Calculated properties

MS-B86bl gives SnCo2Ni5 (I4/mmm) (remark: doubtful: it includes the strain energy of another functional's geometry) a formation energy from the elements of -0.07 eV per atom.
r2SCAN+D3(BJ) predicts that SnTaHfSe6 (Cm) (at a pressure of 4.5 GPa) has a density of states N(E) averaged over approximately E_F ± 0.2 eV of 0.216 states/eV per atom.
GGA-PBEsol predicts that Bi2RuKO6 (R3) (-2.4% equibiaxial strain in (0001)) has a net spin moment of 0.11 μ_B/atom.
r2SCAN+D3(BJ) predicts that ReW3S7Te (P3m1) has a volume per atom of 18.8 A^3/atom.
BLYP predicts that CsRb2Ag3As2 (R-3m) (-1.5% biaxial strain in the (0001) plane) has a calculated minimum direct band gap of 1.451 eV.
MACE-MPA-0 (machine-learned potential) gives Zr4MoGa (P4/mcc) an isotropic shear modulus μ (Hill approximation) of 28.38 GPa, a Young's modulus (Voigt–Reuss–Hill average) of 77.89 GPa, an elastic stiffness c11 of 126.5 GPa, an elastic stiffness c12 of 93.20 GPa, an elastic stiffness c13 of 87.09 GPa and an elastic stiffness c33 of 126.8 GPa.
r2SCAN+D3(BJ) gives Zr2HfS3Te3 (Cm) a smallest first-neighbour distance of hafnium of 2.484 Å and a longest Hf bond length in the first coordination shell of 2.512 Å.
r²SCAN predicts that ordered In2.5Ga0.5AlNP3 (Cm) has a volume per atom of 21.0 A^3/atom.
GGA-PBEsol predicts that WO3 (P4/nmm) (+0.75% shear strain between [001] and [100]) has a calculated band gap E_g of 0.53 eV. Measurements on unstrained WO3 (phase not stated) find a band gap of 2.7 eV (indirect, approximate).
r²SCAN gives Ga2Cu3Pd3 (Pmmm) a formation energy from the elements of -0.38 eV per atom.
GGA-PBEsol predicts that BiO2 (C2/c) (+3% biaxial strain in the (001) plane) has a volume per atom of 14.5 A^3/atom. In experiments on unstrained BiO2 (C2/c), the volume is 13.98 Å³/atom (diffraction).
DFT-LDA predicts that InCo7 (Fm-3m) (at a pressure of 2.5 GPa) has a density of states N(E) averaged over approximately E_F ± 0.2 eV of 1.594 states/eV per atom, a near-E_F spin polarization of -67.06 % and a highest spin moment of any atom of 1.464 μB.
GGA-PBEsol predicts that Co2NiGe2 (Pmma) has a reflectance at 589 nm of 49.10 %, a real refractive index (589 nm) of 2.582, a k (589 nm) of 2.732, a real refractive index (193 nm) of 1.647 and a k (193 nm) of 2.538.
TPSSh gives Al2GaInN3P (Ima2) a calculated band gap E_g of 0.52 eV.
AM05 gives stannite-type copper cadmium tin selenide (shear strain of +2.25% between the [100] and [001] directions) a calculated band gap E_g of 0.00 eV. When unstrained Cu2CdSnSe4 (stannite, I-42m) is measured, the band gap is 0.94 eV (direct).
Stillinger-Weber (force field) gives ordered Cd0.25Hg0.25Zn0.5S (I-42m) (ε_[001] = -1%, uniaxial) a volume per atom of 22.2 A^3/atom.